Computed values

With MS-B86bl, we obtain for Ga5As4Sb (Imm2) a volume per atom of 24.4 Å^3/atom.
Calculations on Sr2HfPtO6 (C2/m) with DFT (r2SCAN) yield an E_f of -2.70 eV per atom.
With WC, we obtain for BaInAlGe2 (P3m1) an E_f of -0.36 eV per atom.
Calculations on Pt5Ag3 (R-3m) with DFT (r2SCAN) yield an E_f of -0.05 eV per atom.
Calculations on BaCdPt2O6 (Amm2) with DFT-PBEsol yield a volume per atom of 12.4 Å^3/atom.
With DFT-PBEsol, we obtain for Sr3Sc2O6 (I4/mmm) a volume per atom of 14.7 Å^3/atom.
With MS2, we obtain for BaPb2V6O18 (C2) a calculated energy band gap of 2.89 eV.
With r2SCAN+rVV10, we obtain for Sc2Sb (P4/nmm) a volume per atom of 23.1 Å^3/atom. In the lab, it shows a volume of 23.09 Å³/atom (293 K, diffraction).
Calculations on IrB (P4/nmm) with DFT-PBEsol yield a phonon resistivity ρ_ph perpendicular to c at room temperature of 11.84 uOhm cm, a phonon-limited electrical resistivity ρ_c at room temperature of 29.77 uOhm cm, an e-ph coupling constant of 0.340 and a mean free path of electrons at room temperature of 8.248 nm.
Calculations on LuCoIrGe2 (I-4m2) with DFT (r2SCAN) yield an E_f of -0.62 eV per atom.
Calculations on Ti2ZnSn (I4/mmm) with WC+SOC yield a calculated energy band gap of 0.00 eV.
Calculations on Ca5SeS3Te (Cm) with DFT-PBEsol yield a calculated minimum vertical band gap of 2.274 eV.
Calculations on TiS2 (C2/m) with PET-OMAD-S (machine-learned potential) yield a volume per atom of 18.2 Å^3/atom. As measured, TiS2 (P-3m1) has a volume of 19.14 Å³/atom (diffraction).
Calculations on ZrTi3N2 (Imma) (pressurized to 8 GPa) with r2SCAN+D3(BJ) yield a N(E) within ~0.4 eV of E_F of 0.465 states/eV per atom.
With HSE06+D3, we obtain for BaSeSO6 (R3) ((0001) biaxial strain, ε = +1.6%) a strain perpendicular to the (0001) plane of -0.180 %.
Calculations on Ga2AlN2P (P3m1) (-2% biaxial strain in the (11-20) plane) with PET-OMAD-S (machine-learned potential) yield a strain energy of 9.448 meV/atom and a half-trace of the in-plane stress tensor (compression negative) of -5.680 GPa.